Crystal, Case, measured, Method, Volume [Å³ per atom]
hexagonal tungsten disilicide, +1.6% biaxial strain parallel to (0001), unstrained WSi2 (I4/mmm): volume = 13.48 Å³/atom (diffraction), PBE, 13.9